DFT results

## FeTeBr (space group R3m)
rVV10 results
remark: not the ground state
net moment: 0.3 μB/atom

## NbCoCu4 (space group F-43m), using the NbIrCu4 cell parameters
PBEsol results
net moment: 0.0 μB/atom

## Co2PtNi (space group Amm2), (100) plane strained biaxially by -3%
r2SCAN results
net moment: 1.3 μB/atom

## NbCo2 (space group P63/mmc), uniaxially strained by -1% along [0001]
r2SCAN results
net moment: 0.9 μB/atom

## TiCrNi6 (space group Pmm2)
r2SCAN results
net moment: 0.0 μB/atom

## EuSe2 (space group I4/mmm)
PBEsol results
net moment: 2.1 μB/atom
experiment: EuSe2 (tetragonal, I4/mcm): saturation moment per atom 2.333 μB (single crystal, in a saturating field, 2 K, isothermal magnetisation)

## Cr3Rh13 (space group Amm2)
r2SCAN results
remark: doubtful
net moment: 0.3 μB/atom

## Co4Cu3Ni (space group Immm)
r2SCAN results
net moment: 1.0 μB/atom